Computed values

InNa3P2 (Ibam), biaxial ε∥ = -2%, (001) plane by LDA => calculated electronic band gap 0.71 eV [measured: unstrained InNa3P2 (P21/c): band gap = 1.37 eV (powder, UV-Vis reflectance)]